First-principles data

PBE gives CoMoTa2(110) surface (Fm-3m, no. 225) (4.5 Å slab) an E_vac − EF of 4.36 eV.
In experiments on PSi (Cmc21), a = 3.526, b = 20.563, c = 13.666 Å (293 K, diffraction, on the paper's own axes) and the density is 2.4 g/cm³ (powder). r²SCAN+D3(BJ) predicts that orthorhombic PSi has a unit cell dimension a of 3.511 Å, a lattice parameter b of 20.44 Å, a unit cell dimension c of 13.68 Å, a ρ of 2.397 g/cm³, an average nearest-neighbor distance ⟨dNN⟩ of 2.256 Å and an average spacing between neighboring layers of 6.840 Å.
SevenNet-l3i5+D3(BJ) (machine-learned potential) gives Bi at the Ge position in GeO8Si2Sn (Cmmm, no. 65) (substituted fraction x = 1/4) a substitution energy of 4.12 eV.
PBEsol predicts that fluorite-type CoSi2(110) surface (11.3 Å slab) has a density of states within about 0.2 eV of the Fermi energy of 0.462 states/eV per atom.
B3PW91 predicts that Pb4SSe3 (Pm-3m, no. 221) (remark: doubtful: it includes the strain energy of another functional's geometry) has a ΔH_mix relative to PbSe (Fm-3m) and PbS (Fm-3m) of 10.21 meV per atom.
r2SCAN predicts that the (11-20) surface of PdZnAl4 (R-3m) (4.2 Å film) has an E_vac − EF of 4.49 eV.
PBE+D3(BJ) predicts that ReS4W (Cm, no. 8) has a formation energy from the elements of -0.69 eV atom⁻¹.
PBE gives a neutral In vacancy (site 2 of 2) in In2Se4Zn (I-4, no. 82) (biaxial ε∥ = -1% on (001), 35 atoms/cell) a total spin magnetic moment of the cell of 1 μB and a largest local spin magnetic moment μ_spin of 0.219 μB.
MACE-MPA-0+D3(BJ) (machine-learned potential) predicts that HfO6Sr2Zr (P4/mbm, no. 127) has a volume of 13.9 Å³/atom.
HSE06@PBE gives MgO5Sn2(001) surface (Cmcm, no. 63) (15.3 Å slab) an electron affinity χ of 5.22 eV.
PBEsol gives a neutral Ti vacancy in B27 SiTi (32-atom supercell, Si-rich conditions) a formation energy E_f of 1.80 eV.
LDA gives a neutral N vacancy (site 5 of 5) in Al3Ga3N5P (P3m1, no. 156) (36-atom supercell, elemental reference states) a formation energy E_f of 3.86 eV.